W2S3Te [P2/m] | BEEF-vdW | volume 21.3 Å³ per atom
tetragonal Na2ZnSnS4 [#121] | LDA | volume 23.5 Å³ per atom
CsLaTe2 [R-3m] | r²SCAN+D3(BJ)-ATM | volume 43.2 Å³ per atom
tetragonal LaIr2In2 [#139] | PET-MAD-S 1.6 (machine-learned potential) | volume 22.0 Å³ per atom
tetragonal Cu4MnTe4 [#121] | PBEsol | volume 22.4 Å³ per atom
monoclinic SrCuMnTe3 [#11] | r2SCAN | volume 28.1 Å³ per atom
monoclinic ordered In0.2Al0.8As0.4Sb0.6 [#8] | PBEsol | volume 27.3 Å³ per atom
orthorhombic Ru3CuAl8 [#71] | PBEsol | volume 13.8 Å³ per atom
monoclinic CaNbVO6 [#8] | PBEsol (remark: doubtful: the cells may differ in a second way, such as a distortion that only some of them made, so their differences needn't come from the stated change) | volume 12.8 Å³ per atom
rhombohedral Ru3Rh3Co [#160] | r2SCAN | volume 13.3 Å³ per atom
trigonal WAlO4 [#164] | r2SCAN | volume 15.4 Å³ per atom; vs experiment: WAlO4 (C2/m): volume 9.78 Å³/atom (diffraction)
monoclinic Co3Pt2Ni4 [#12] | EAM (force field) | volume 11.5 Å³ per atom
TiMnSb [Pnma] | PET-OMat-S (machine-learned potential) | volume 17.5 Å³ per atom
monoclinic ordered Mg0.2Cd0.8S0.6Se0.4 [#8] | HSE06 | volume 26.3 Å³ per atom
Ba2CN2I2 [C2/m] | PET-OMAD-S (machine-learned potential) | volume 28.9 Å³ per atom
monoclinic Hf3VS2Se6 [#8] | r²SCAN+D3(BJ) | volume 23.4 Å³ per atom